Simulation summary

GGA-PBEsol predicts that YScSeS (space group Pm) has a density of states within about 0.4 eV of the Fermi level of 0.408 states/eV per atom, a shear modulus (Hill average) of 56.88 GPa, a Young's modulus (Hill average) of 142.2 GPa, a highest zone-centre vibration of the computed cell of 341.9 cm⁻¹, an energy of mixing from YScSe2 and YScS2 in the R3m structure of 5.740 meV/atom and a Poisson's ratio (Hill average) of 0.250.
B1WC gives BaYAuTe$_{3}$ (space group P2$_{1}$/m) a theoretical band gap of 1.00 eV.
GGA-PBEsol predicts that NiCo$_{2}$In$_{3}$ (space group P4/mmm) has a lowest optical phonon at the zone centre (negative if imaginary) of 90.98 cm⁻¹.
HSE gives ordered In$_{0.25}$Al$_{0.25}$Ga$_{0.5}$P (space group Pmm2) an energy of mixing from InGa3P4 and InAl3P4 in the Pmm2 structure of 2.717 meV/atom.
GGA-PBEsol gives Ta$_{2}$NbSi$_{2}$ (space group P4/mbm) a density of states within about 0.2 eV of the Fermi level of 0.610 states/eV per atom.
PBEsol+D3 gives c-boron nitride (uniaxial [001] strain of +1.2%) a volume of 5.9 Å³/atom. In experiments on unstrained BN (F-43m), the volume is 5.91 Å³/atom (diffraction).
PBE0 gives AlZn$_{2}$SbSO$_{5}$ (space group P1) (fixed ScZn$_{2}$SbSO$_{5}$ cell) a theoretical band gap of 2.43 eV.
optB88-vdW predicts that BaGa (space group Cmcm) has a volume of 34.3 Å³/atom.
GGA-PBEsol gives Zn$_{6}$TaV$_{3}$O$_{16}$ (space group Cm) (remark: doubtful) an electron effective mass of 3.88 m_e.
r²SCAN+D3(BJ) gives K2NiF4-type dibarium stannate a lowest optical phonon at the zone centre (negative if imaginary) of 92.96 cm⁻¹, a mean electronic relative permittivity of 3.990, a long-wavelength refractive index (mean over directions) of 1.998 and a birefringence (extraordinary less ordinary index) of 0.030.
r²SCAN predicts that FeCo$_{2}$In$_{4}$ (space group I4/mmm) has a magnetic moment of 0.66 μB/atom.
r²SCAN+D3(BJ)-ATM predicts that silver antimony disulfide (space group Pnma) has a formation energy of -0.30 eV/atom. Measurements on AgSbS2 (phase not stated) find a formation enthalpy of -0.267 eV/atom (298 K, EMF).
DFT-LDA predicts that ordered Sc$_{3}$Ta$_{0.5}$Nb$_{0.5}$O (space group Fm-3m) has a volume of 16.1 Å³/atom.
HSE predicts that ordered Mg$_{0.2}$Hg$_{0.8}$Se$_{0.2}$Te$_{0.8}$ (space group Imm2) (external pressure of 2 GPa) has a theoretical smallest direct gap of 0.448 eV.
PBEsol on HSE06 bands+SOC predicts that CaAgSb (space group P6$_{3}$mc) has an electron mobility at 300 K (mean over directions) of 147.3 cm²/(V s), an electron mobility at 300 K (in the basal plane) of 181.9 cm²/(V s), an electron mobility at 300 K (along c) of 78.19 cm²/(V s), a hole mobility at 300 K (mean over directions) of 875.1 cm²/(V s), a hole mobility at 300 K (in the basal plane) of 855.5 cm²/(V s) and a hole mobility at 300 K (along c) of 914.5 cm²/(V s). Experiment gives CaAgSb (Pnma) a hole mobility of 173 cm²/(V s) (polycrystal, 6e+19 carriers per cm³, 322 K, Hall mobility, van der Pauw Hall effect).
HSE12s predicts that BaGaBi (space group P3m1) has a theoretical smallest direct gap of 0.715 eV.
SCAN predicts that Zr$_{2}$S (space group P6$_{3}$/mmc) has a volume of 20.3 Å³/atom.
r²SCAN+D3(BJ)-ATM predicts that Ag2B2SSe3 (space group C2) has an electron effective mass of 0.30 m_e.
vdW-DF3-opt1 gives RuPd$_{2}$PtGe$_{2}$ (space group P-4m2) a density of states within about 0.4 eV of the Fermi level of 0.761 states/eV per atom.
GGA-PBEsol gives PtCo$_{3}$Ge$_{2}$ (space group P4mm) a volume of 12.8 Å³/atom.
GGA-PBEsol gives InBNP (space group R3m) (external pressure of 5 GPa) a volume of 13.3 Å³/atom.
MACE-MPA-0+D3(BJ) (machine-learned potential) gives CN$_{6}$O (space group Pnma) (external pressure of 8 GPa) a lowest optical phonon at the zone centre (negative if imaginary) of 37.90 cm⁻¹.
DFT-LDA gives NiMnCr$_{4}$Se$_{8}$ (space group F-43m) (remark: doubtful) a density of states within about 0.4 eV of the Fermi level of 0.461 states/eV per atom, a spin polarisation near the Fermi level of 61.03 % and a largest spin moment on one atom of 3.831 μB.
GGA-PBEsol gives YSc$_{2}$In$_{3}$N$_{6}$ (space group P3m1) a formation energy of -0.88 eV/atom.
HSE gives ordered CdS$_{0.4}$Se$_{0.4}$Te$_{0.2}$ (space group R3m) a theoretical band gap of 0.76 eV.
HSE06+D3 predicts that SiSSe (space group Ima2) (at 8 GPa) has a theoretical band gap of 2.57 eV.
r²SCAN+D3(BJ) gives chalcopyrite CuBSe$_{2}$ ((001) biaxial strain, ε = +1%) (remark: without LO-TO splitting) a highest zone-center phonon of 584 cm-1.
DFT-LDA gives Hf$_{3}$Rh (space group Fm-3m) a lowest optical phonon at the zone centre (negative if imaginary) of 118.9 cm⁻¹.
HSE predicts that CsKSbH (space group P3m1) (remark: doubtful: two programs disagree under PBEsol) has a lattice constant c of 5.054 Å.
PET-OMat-S (machine-learned potential) predicts that RbBaSb (space group P63/mmc) has a bulk modulus of 20 GPa.
MS-B86bl predicts that h-TiAl$_{2}$ ((100) biaxial strain, ε = -2%) has a density of states within about 0.2 eV of the Fermi level of 0.434 states/eV per atom, an energy relative to the unstrained cell of 10.18 meV/atom and a mean in-plane stress, positive in tension of -5.050 GPa.
r²SCAN gives ordered Sc$_{4}$ZrZn$_{0.5}$Hg$_{0.5}$ (space group I4/mmm) (uniaxial [110] strain of -1%) a lattice constant a of 4.562 Å, a lattice constant c of 26.48 Å, a density of 4.870 g/cm³, a mean distance to the nearest neighbour of 3.082 Å, a shortest distance from Zn to its first shell of neighbours of 2.963 Å and a longest distance from Zn to its first shell of neighbours of 3.238 Å.